Calculated properties

According to v2-sregTM, Zn2OSe (space group I-42d, #122) has an electron effective mass m* of 0.11 m₀.
At the PET-MAD-S 1.6 (machine-learned potential) level, Mo6ZnSi (space group Pm-3, #200) shows a formation enthalpy of -0.18 eV per atom.
According to r2SCAN+rVV10, ZrIr2SSe5 (space group Cm) (at 1.5 GPa) (remark: without LO-TO splitting) has a highest Γ-point phonon frequency of 343 cm-1.
According to HSE06, Ga2Al2BAs5 (space group R3m, #160) (+1.5% (10-10) biaxial strain) has a calculated bandgap energy of 0.73 eV.
According to HSE06+D3, Cu2SnCl6 (space group R-3) has a length of lattice vector a of 6.405 Å, a c-axis lattice parameter of 18.34 Å, a calculated density of 3.507 g/cm³ and an average nearest-neighbour interatomic distance of 2.279 Å.
At the BEEF-vdW level, NbPt3 (space group P4/mmm, #123) shows a density of states within about 0.2 eV of the Fermi energy of 0.826 states/eV per atom, an average electron speed at the Fermi level of 5.430 10⁵ m/s, a Voigt–Reuss–Hill shear modulus of 82.40 GPa, an E_VRH of 218.5 GPa, an elastic constant C11 of 360.7 GPa and an elastic constant C12 of 106.8 GPa.
According to optB86b-vdW, Rb2PbCl6 (space group P-3m1, #164) has a calculated direct band gap of 0.987 eV.
At the HSE06 level, Zr2Al (space group I4/mcm, #140) shows an atomic volume of 21.0 Å3/atom.
At the HSE06 level, TiMnCoSn (space group F-43m) (+1.5% biaxial strain in the (001) plane) shows a calculated direct band gap of 1.260 eV, an E(ε) − E(0) of 7.533 meV atom⁻¹ and a ⟨σ∥⟩ (tension positive) of 5.840 GPa.
At the PET-MAD-S 1.6 (machine-learned potential) level, RaCd2Sb2 (space group P-3m1, #164) shows a lowest optical phonon frequency at Γ (imaginary shown as negative) of 42.84 cm-1.
According to HSE06, Sr2CdPbS4 (space group P2/m, #10) has a calculated bandgap energy of 2.27 eV.
According to SevenNet-0 (machine-learned potential), Rb3ScBr6 (space group R-3) has a compression modulus of 14 GPa.
According to PBEsol, InB2N2P (space group I-4m2, #119) has a formation enthalpy of -0.08 eV per atom.
At the LDA level, RbK2H3 (space group Immm, #71) (remark: doubtful: it includes the strain energy of another functional's geometry) shows a formation enthalpy of -0.23 eV per atom.
At the PBEsol level, CaSr3S4 (space group P4/mmm, #123) shows a hole effective mass (harmonic mean over directions) of 0.496 m₀, a Voigt–Reuss–Hill shear modulus of 35.88 GPa, an E_VRH of 88.37 GPa, an elastic constant C11 of 99.82 GPa and an elastic constant C12 of 45.11 GPa.
According to SevenNet-l3i5 (machine-learned potential), Pb2AlNbO6 (space group I4/m, #87) (remark: without LO-TO splitting) has a highest Γ-point phonon frequency of 782 cm-1.
According to LDA, Ni4SnSiO8 (space group F-43m) (remark: doubtful: it includes the strain energy of another functional's geometry) has an enthalpy of mixing ΔH_mix from the Fd-3m end members Ni2SiO4 and Ni2SnO4 of 18.01 meV atom⁻¹.
According to PBEsol+DMFT, LaRhGe3 (space group Fmm2) has a calculated bandgap energy of 0.00 eV. Measurements on LaRhGe3 (I4mm) find a band gap of 0 eV (a metal, no gap).
According to EAM (force field), TaMo5 (space group Cmmm, #65) (+2% (001) biaxial strain) has an E(ε) − E(0) of 15.84 meV atom⁻¹ and a ⟨σ∥⟩ (tension positive) of 7.671 GPa.
According to LDA, ZrTaSeTe3 (space group P3m1, #156) (+1% biaxial strain in (0001), no Poisson relaxation) has a density of states within about 0.2 eV of the Fermi energy of 0.532 states/eV per atom.
According to r2SCAN+rVV10+SOC, ZrWS2Te2 (space group P3m1, #156) (lattice fixed to that of TiWS2Te2) has a calculated bandgap energy of 0.00 eV.
According to r2SCAN, WO3 (space group Im-3) has an atomic volume of 13.0 Å3/atom. As measured, WO3 (P21/c) has a volume of 13.24 Å³/atom (diffraction).
According to HSE06, MgZn2F6 (space group P-31m, #162) (at a pressure of 4 GPa) has a calculated bandgap energy of 7.11 eV.
According to HSE06, Li2TlAlSe2S2 (space group C2, #5) (remark: without LO-TO splitting) has a highest Γ-point phonon frequency of 449 cm-1.
According to HSE06, L21 NbRu2Al ([111] axis strained uniaxially by +1.5%) (remark: without LO-TO splitting) has a highest Γ-point phonon frequency of 314 cm-1.
According to HSE06, AlB2As3 (space group I-4m2, #119) has a calculated bandgap energy of 1.37 eV.
At the PBEsol level, BiO2 (space group C2/c, #15) ([100] axis strained uniaxially by -0.8%) shows an atomic volume of 14.1 Å3/atom. Measurements on unstrained BiO2 (C2/c) find a volume of 13.98 Å³/atom (diffraction).
According to PBEsol, L12 Ag3In has an atomic volume of 17.7 Å3/atom. Measurements on it find a volume of 17.79 Å³/atom (diffraction).
According to MACE-MPA-0 (machine-learned potential), TiNb4 (space group R-3m, #166) has a Voigt–Reuss–Hill shear modulus of 11.63 GPa, an E_VRH of 33.96 GPa, an elastic constant C11 of 158.8 GPa, an elastic constant C12 of 129.9 GPa, an elastic constant C13 of 135.0 GPa and an elastic constant C33 of 163.7 GPa.
According to r2SCAN, GaHCl (space group I4/mmm) has a calculated bandgap energy of 3.49 eV.
At the PBEsol level, RbSnInF6 (space group P1, #1) shows a hole effective mass (harmonic mean over directions) of 3.155 m₀, a Voigt–Reuss–Hill shear modulus of 8.94 GPa, an E_VRH of 22.21 GPa, a νH of 0.242 and a polycrystalline longitudinal sound velocity of 2.441 km s⁻¹.
According to rSCAN, B2PAs (space group Pmc21, #26) (+2.4% (001) biaxial strain) has an E(ε) − E(0) of 18.66 meV atom⁻¹ and a ⟨σ∥⟩ (tension positive) of 9.494 GPa.